Calculated properties

compound, symmetry, case, functional, remark, result, measured
AlBiPAs, #115, -, HSE06, -, formation energy -0.04 eV/atom, -
BeC₂, #136, -, HSE06, -, calculated band gap Eg 2.67 eV, -
WMo₃O₁₂, #1, "biaxially strained by +3% in the (001) plane, cell otherwise fixed", PBEsol, -, lowest zone-centre optic mode frequency (negative when imaginary) 49.93 cm-1; mean electronic dielectric constant ε∞ 5.595; orientationally averaged refractive index in the long-wavelength limit 2.365, -
GaCo₂Sc₃, #123, -, PET-OMat-S (machine-learned potential), without LO-TO splitting, highest-frequency Γ mode without LO–TO splitting 287 cm-1, -
TiSnSi₂O₇, #5, -, SevenNet-0 (machine-learned potential), -, incompressibility 128 GPa, -
Na₅PS, #123, -, HSE06, -, volume 21.9 Å3/atom, -
AgHg2ScSe3S, Cm, -, PBEsol, -, lowest zone-centre optic mode frequency (negative when imaginary) 19.38 cm-1, -
MgY2Cu, P4mm, on the lattice of MgY2Ag, N12, -, electronic DOS in a window of about ±0.2 eV centered on the Fermi energy 1.319 states/eV per atom; Fermi-surface average of vF 2.753 10⁵ m/s; highest spin magnetic moment among all atomic sites 0.000 Bohr magnetons, -
MoN, #189, -, r2SCAN, -, density 8.464 g/cm3; mean nearest-neighbor separation 2.029 Å; length of lattice vector a 5.132 Å; unit-cell edge length c 2.837 Å; average first-shell bond length around the Mo site 2.103 Å, MoN (hexagonal): density 9.2 g/cm³ (298 K)
GaInLi₂Se₄, #82, -, HSE06, -, calculated band gap Eg 2.85 eV, -
15R-ZnS, -, -4.5% axial strain in the [11̄00] direction, r2SCAN, without LO-TO splitting, highest-frequency Γ mode without LO–TO splitting 347 cm-1, "unstrained ZnS (F-43m): highest zone-centre phonon 277.5 cm⁻¹ (16 K, Raman scattering)"
MoTiNb₂, #12, -, PET-MAD-S 1.6 (machine-learned potential), -, VRH shear modulus G 29.92 GPa; VRH Young's modulus 83.51 GPa; isotropic Poisson ratio (VRH) 0.396; longitudinal wave speed cL in a polycrystal 4.661 km s⁻¹; polycrystalline shear wave velocity 1.936 km s⁻¹; Debye temperature ΘD from the average sound velocity 252.9 K, "MoTiNb2 (alloy, Im-3m): Debye temperature 322 K (calorimetric, T^3 term of low-temperature heat capacity)"
r-BN, -, +2% axial strain in the [112̄0] direction, sX-LDA, -, calculated band gap Eg 4.91 eV, "unstrained BN (3-layer polytype, R3m): optical gap 5.95 eV (8 K, micro-photoluminescence)"
Zn₄S₃Te, #121, -, MACE-MPA-0+D3(BJ) (machine-learned potential), -, elastic stiffness c44 40.70 GPa; highest Γ-point phonon frequency of the simulation cell 298.4 cm-1; isotropic Poisson ratio (VRH) 0.326; longitudinal wave speed cL in a polycrystal 4.719 km s⁻¹; polycrystalline shear wave velocity 2.400 km s⁻¹; Debye temperature ΘD from the average sound velocity 287.9 K, -
Ru₄Sr₂Ge₂AsP, #38, -, HSE06, -, electronic DOS in a window of about ±0.4 eV centered on the Fermi energy 0.330 states/eV per atom, -
KClF₂, #12, -, PET-MAD-S 1.6 (machine-learned potential), -, volume 21.3 Å3/atom, -